First-principles data

vdW-DF gives substitutional indium on the lead site (In(Pb)) in CdI4Pb (space group R-3m, no. 166) (1 in 4) (remark: doubtful: it includes the strain energy of another functional's geometry) a substitutional energy of 0.83 eV. HSE06 predicts that a 2D slab of Pt2Se4Te2Ti (remark: doubtful) has an ionisation energy of 5.00 eV. revPBE gives Ni (space group Fm-3m) a mean atomic volume of 11.1 Å^3/atom. As measured, Ni (Fm-3m) has a volume of 10.94 Å³/atom (diffraction). LDA gives the (11-20) WC-type niobium nitride surface (space group P-6m2, no. 187) (8.9 Å film) an average DOS within approximately ±0.2 eV of the Fermi level of 0.578 states/eV per atom.